Simulation summary

compound, symmetry, case, theory, result, observed
PbCdSnTe3, Imm2, -, BEEF-vdW, DOS near EF (about ±0.2 eV) 0.167 states/eV per atom, -
BaPd8Pt4, "C2/m, no. 12", "Pt_i^{×} center, relative to the pure elements, supercell of 26 atoms", PBEsol, E_form 2.04 eV, -
cubic perovskite CdCl3Cs, -, -, optB88-vdW, calculated widest band gap in the vicinity of the Fermi level 1.787 eV; calculated occupied-unoccupied gap 1.787 eV, CdCl3Cs (P63/mmc): optical gap = 4.75 eV (optical absorption)
CuS4Sn2, "I41/amd, no. 141", "Cd_Cu center, 1 out of 4", LDA, DOS near EF (about ±0.4 eV) 0.406 states/eV per atom, -
As3BiGa4, "C2, no. 5", "Zn_Ga center (next to 2 As and 2 Bi), 1 out of 24", HSE06, calculated occupied-unoccupied gap 0.000 eV, -
Ga2In4Sr3, "C2/m, no. 12", "(010) slab, 4.9 Å thick", r²SCAN, mean nearest-neighbour distance 2.967 Å; slab thickness d between the centres of the outermost atoms 2.811 Å; minimum interatomic distance 2.751 Å, -
Ga2Ni4SrY2, "C2/m, no. 12", "(001) slab, 7.8 Å thick", r2SCAN+rVV10, surface energy γ 1.67 J m-2, -
orthorhombic GdInO3, -, -, v2-sregTM, magnetic moment per atom 1.40 μB per atom, -
AuGeAs2, I-42d, -, MS-B86bl, DOS near EF (about ±0.4 eV) 0.406 states/eV per atom, -
ordered Cd0.6Zn0.4S0.6Te0.4, "I-4m2, no. 119", -, PBEsol, calculated min. direct gap 0.549 eV, -
Cr4Ir5V, "P4/mmm, no. 123", "Co_Ir center (site 3 of 3), Co doping level: 10%", vdW-DF-C09, DOS near EF (about ±0.4 eV) 1.036 states/eV per atom, -
CuIr2MgSc4, "R-3m, no. 166", "V_Cu^{×} center, supercell size: 32 atoms", HSE06, DOS near EF (about ±0.4 eV) 0.548 states/eV per atom, -